Simulation summary

[r2SCAN] Cu2Ni3Ru2(11-20) surface [R3m, rhombohedral], 6.4 Å thick: net magnetic moment = 0.3 μB/atom
[LDA] Pt2HfS3Se3 [P3m1, trigonal], bismuth-for-selenium substitution (site 2 of 3), 1 of 12 replaced (remark: doubtful): net spin moment of the cell = 0.016 μB, largest spin moment on one atom = 0.003 μB
[HSE06] Ba2SH2(11-20) surface [P-3m1, trigonal], 8.9 Å thick: electron affinity = 1.1 eV
[HSE06] VPb2O4 [I4/mmm, tetragonal]: largest spin moment on one atom = 0.860 μB
[vdW-DF-cx] ZnZr2Si [C2, monoclinic], hafnium-for-zirconium substitution (next to 3 Si and 4 Zn), 1 of 14 replaced (remark: doubtful: it includes the strain energy of another functional's geometry): substitution energy = 0.2 eV
[PBEsol] B-tantalum pentoxide: volume = 12 Å³/atom; vs measured: Ta2O5 (Pmmm): volume 12.73 Å³/atom (diffraction)
[HSE12s] SnAg2RaS4(010) surface [I222, orthorhombic], 10.8 Å thick: ionization energy = 6.2 eV
[BLYP] MgSc2Ir [Fm-3m], (110) surface, 7.0 Å film: density of states within about 0.2 eV of the Fermi level = 1.007 states/eV per atom
[LDA] CuAg2Mg4 [R-3m, rhombohedral], tin-for-magnesium substitution (11-fold site), 1 of 16 replaced: density of states within about 0.4 eV of the Fermi level = 0.320 states/eV per atom
[rev-vdW-DF2] NiO (nickel oxide) [P42/mmc, tetragonal]: density of states within about 0.4 eV of the Fermi level = 0.470 states/eV per atom
[HSE06] Zr2N2O(001) surface [C2/m, monoclinic], 12.2 Å thick: ionization energy = 6.0 eV
[r2SCAN+D3(BJ)-ATM] TiSn2Pt2Se10 [C2/m] (remark: doubtful: the gap is so narrow that the bands may be crossed or inverted): theoretical smallest direct gap = 0.365 eV